Simulation summary

BaCaTi2O6 (Amm2), Sr substituting for Ba, 1 in 4 / PBEsol / calculated largest gap near EF 2.153 eV / calculated highest occupied to lowest unoccupied eigenvalue gap 2.153 eV
HfO8Zr3 (Amm2), point defect V_O^{×} (site 3 of 6), 24-atom simulation cell / mBJ / calculated largest gap near EF 2.992 eV / calculated highest occupied to lowest unoccupied eigenvalue gap 1.902 eV
SnGeSiN4 (Cm) / vdW-DF2 / calculated largest gap near EF 0.934 eV / calculated highest occupied to lowest unoccupied eigenvalue gap 0.934 eV
Cd3MgTe6Zn2 (P3m1), point defect V_Te^{×} (site 4 of 6), 36-atom simulation cell / PBEsol / calculated largest gap near EF 0.739 eV / calculated highest occupied to lowest unoccupied eigenvalue gap 0.739 eV
Na2BiNbO6 (R3), neutral O vacancy (site 1 of 2), 30-atom cell / HSE06@PBE (remark: doubtful) / calculated largest gap near EF 2.100 eV
stishovite (silicon dioxide) / mBJ / calculated largest gap near EF 6.278 eV / calculated highest occupied to lowest unoccupied eigenvalue gap 6.278 eV [experiment: optical gap 8.75 eV (single crystal, 290 K, optical absorption threshold)]
SnGeC2 (P3m1), Ga substituting for Ge (site 2 of 2), 1 in 8 / vdW-DF-cx / calculated largest gap near EF 1.485 eV / calculated highest occupied to lowest unoccupied eigenvalue gap 0.000 eV
P2SSi2 (Cmc21) / PBEsol / calculated largest gap near EF 1.226 eV / calculated highest occupied to lowest unoccupied eigenvalue gap 1.226 eV
GeO4Si (C2221), point defect P_O (site 1 of 2), 1 out of 16 / PBE0@PBE / calculated largest gap near EF 3.397 eV / calculated highest occupied to lowest unoccupied eigenvalue gap 3.397 eV / total spin magnetic moment of the cell 1 Bohr magnetons / maximum site-projected spin moment 0.319 Bohr magnetons
Ga4AlAs5 (R3m), neutral Ga vacancy (site 3 of 4), 30-atom cell / optB88-vdW / calculated largest gap near EF 0.203 eV / calculated highest occupied to lowest unoccupied eigenvalue gap 0.000 eV [experiment: Al0.2Ga0.8As (alloy, F-43m): band gap 1.7 eV (film, host layers of quantum well solar cell)]
Hf2O8TiZr (I-42m) / PW91 / calculated largest gap near EF 3.333 eV / calculated highest occupied to lowest unoccupied eigenvalue gap 3.333 eV
Al2In3P5 (Imm2), point defect V_P^{×} (site 1 of 3), 30-atom simulation cell / r2SCAN / calculated largest gap near EF 0.852 eV / calculated highest occupied to lowest unoccupied eigenvalue gap 0.230 eV [experiment: Al2In3P5 (alloy, P63mc): band gap 2.23 eV (nanostructure, 300 K, photoluminescence)]
Ga3AlO6 (R3), neutral O vacancy (site 1 of 2), 40-atom cell / HSE06@PBE / calculated largest gap near EF 3.910 eV / calculated highest occupied to lowest unoccupied eigenvalue gap 3.910 eV [experiment: Al0.5Ga1.5O3 (alloy, monoclinic beta, C2/m): band gap 5.15 eV (film, XPS energy loss onset)]
In2Al5AsSb6 (P1), Ga substituting for Al (site 4 of 5), 1 in 10 / PBEsol / calculated largest gap near EF 0.478 eV / calculated highest occupied to lowest unoccupied eigenvalue gap 0.478 eV
MoSeTe3W (P3m1), point defect Nb_W, 1 out of 4 / rev-vdW-DF2 / calculated largest gap near EF 0.397 eV / calculated highest occupied to lowest unoccupied eigenvalue gap 0.000 eV
zinc-blende GaP (F-43m), neutral Ga vacancy, 32-atom cell / PBEsol (remark: doubtful: the moment doesn't fit the electron count, so bands are partly filled on this k-mesh) / calculated largest gap near EF 1.191 eV / calculated highest occupied to lowest unoccupied eigenvalue gap 0.000 eV [experiment: undoped GaP (F-43m): band gap 2.26 eV (approximate)]
paraelectric antimony sulfide iodide (Pnma), point defect Te_I, 1 out of 8 / mBJ / calculated largest gap near EF 0.966 eV / calculated highest occupied to lowest unoccupied eigenvalue gap 0.642 eV [experiment: undoped SbSI (paraelectric orthorhombic Pnma): band gap 1.89 eV (single crystal, 300 K, optical absorption spectroscopy)]
SnSi4C5 (R3m) / GFN1-xTB (tight binding) / calculated largest gap near EF 1.971 eV / calculated highest occupied to lowest unoccupied eigenvalue gap 1.971 eV
Ge3N8Si3 (P-6), point defect V_N^{×} (next to 3 Si), 28-atom simulation cell / LDA / calculated largest gap near EF 2.135 eV / calculated highest occupied to lowest unoccupied eigenvalue gap 0.000 eV
LiC (Immm), B substituting for C, 1 in 16 / HSE06@PBE (remark: doubtful) / calculated largest gap near EF 2.026 eV
MoS2Se2W (P3m1), point defect P_S (next to 3 Mo), -1.5% (0001) epitaxial strain, dopant fraction 1/8 / PBEsol / calculated largest gap near EF 0.415 eV / calculated highest occupied to lowest unoccupied eigenvalue gap 0.000 eV [experiment: MoS2Se2W (alloy, P63/mmc): optical gap 1.74 eV (nanostructure, UV-Vis absorbance)]
Al3BN4 (P-42m), point defect H_i^{×}, 32-atom simulation cell, +2.4% equibiaxial strain parallel to (001) / r2SCAN / calculated largest gap near EF 1.967 eV / calculated highest occupied to lowest unoccupied eigenvalue gap 0.484 eV
AlGaIn2O6 (P-6m2), point defect V_O^{×} (next to 1 Ga and 3 In), 30-atom simulation cell / LAK (remark: doubtful) / calculated largest gap near EF 1.087 eV
tetragonal zinc difluoride, point defect F_i^{×}, 24-atom simulation cell / PBEsol / calculated largest gap near EF 2.984 eV / calculated highest occupied to lowest unoccupied eigenvalue gap 0.481 eV [experiment: undoped ZnF2 (P42/mnm): band gap 7.0 eV]
rock-salt lead sulphide / PBE / calculated largest gap near EF 0.509 eV / calculated highest occupied to lowest unoccupied eigenvalue gap 0.509 eV [experiment: band gap 0.42 eV (NaCl type, 300 K, direct)]
Al6As4PSb (P3m1) / PBEsol / calculated largest gap near EF 0.463 eV / calculated highest occupied to lowest unoccupied eigenvalue gap 0.463 eV
WMoO4, sheet / HSE06@PBE / calculated largest gap near EF 1.934 eV / calculated highest occupied to lowest unoccupied eigenvalue gap 1.934 eV
LuNaSSe (I41md), neutral Na-on-Lu antisite, 32-atom cell / PBE (remark: doubtful: the moment doesn't fit the electron count, so bands are partly filled on this k-mesh) / calculated largest gap near EF 2.037 eV / calculated highest occupied to lowest unoccupied eigenvalue gap 0.000 eV
InGa2AlO6 (R3) / r2SCAN / calculated largest gap near EF 3.066 eV / calculated highest occupied to lowest unoccupied eigenvalue gap 3.066 eV
antimony selenoiodide (SbSeI) (Pnma), point defect V_Se^{×}, 24-atom simulation cell / r²SCAN+D3(BJ) / calculated largest gap near EF 1.593 eV / calculated highest occupied to lowest unoccupied eigenvalue gap 1.593 eV [experiment: undoped SbSeI (Pnma): band gap 1.7 eV]
AlSbSe3 (P3m1), point defect V_Se^{×} (next to 3 Sb), 35-atom simulation cell / HSE06@PBE / calculated largest gap near EF 0.670 eV / calculated highest occupied to lowest unoccupied eigenvalue gap 0.670 eV
AlGa5N5P (R3), point defect P_N^{×} (site 3 of 3), 24-atom simulation cell / HSE06 / calculated largest gap near EF 1.853 eV / calculated highest occupied to lowest unoccupied eigenvalue gap 1.853 eV